Computed values

GGA-PBE predicts that orthorhombic Cs2ZnBr4 [Pnma, no. 62] (+1% uniaxial strain along [010]) has a hole eff. mass (directional harmonic avg.) of 1.252 m0, a total energy per atom referenced to zero strain of 0.114 meV/atom and a σ (uniaxial, tension positive) of 0.121 GPa.
MACE-MPA-0+D3(BJ) (machine-learned potential) predicts that trigonal K2GeF6 [P-3m1, no. 164] has a V/N of 14.4 A^3/atom. Experiment gives it a volume of 14.13 Å³/atom (diffraction).
r²SCAN predicts that rhombohedral Ta2NbN3 [R32, no. 155] has a V/N of 10.8 A^3/atom.
PET-OMat-S (machine-learned potential) gives GaAl2Sb3 [P3m1] (at 2 GPa) (remark: without LO-TO splitting) a top zone-centre optical mode of 330 cm⁻¹.
AM05 predicts that BiVSe4 [P-6m2] (+1.5% biaxial strain in the (0001) plane, other dimensions held) has a density of states N(E) averaged over approximately EF ± 0.2 eV of 0.558 states/eV per atom, a spin polarization around the Fermi energy of -10.90 % and a highest spin moment of any atom of 1.065 μB.
GGA-PBE gives monoclinic Ni4GeSi3 [Pm, no. 6] (-1.2% biaxial strain in the (010) plane) a cell length a of 5.144 Å, a b of 3.463 Å, a c of 5.604 Å, a mass per unit volume of 6.515 g/cc, an average nearest-neighbor distance of 2.297 Å and a shortest bond length from Ni to its first coordination sphere of 2.274 Å.
GGA-PBEsol gives tetragonal RuNi [P4/mmm, no. 123] a density of states N(E) averaged over approximately EF ± 0.2 eV of 1.366 states/eV per atom and an average vF of 3.710 10⁵ m/s.
r²SCAN gives monoclinic In5Al3N8 [C2/m, no. 12] (C2/m order with 58% unlike pairs) a mass per unit volume of 6.778 g/cc, an average nearest-neighbor distance of 2.037 Å, a cell length a of 10.93 Å, a b of 6.518 Å, a c of 5.482 Å and an angle between the a and c axes of the conventional cell of 105.8 degrees.
PBE+D3(BJ) gives trigonal Hf2Zr2SnS10 [P-3m1, no. 164] (+0.75% biaxial strain in the (0001) plane) a V/N of 22.1 A^3/atom.
r²SCAN predicts that Cu3Au-type ScIr3 has a density of states N(E) averaged over approximately EF ± 0.2 eV of 0.987 states/eV per atom and an average vF of 4.047 10⁵ m/s.
WC gives monoclinic AgO [P21/c, no. 14] (+0.8% biaxial strain in the (001) plane) (remark: doubtful) a total energy per atom referenced to zero strain of 0.478 meV/atom and a mean biaxial stress (tension positive) of 0.686 GPa.
SevenNet-0 (machine-learned potential) predicts that trigonal In2HfNbSi2 [P-3m1, no. 164] (remark: without LO-TO splitting) has a top zone-centre optical mode of 211 cm⁻¹.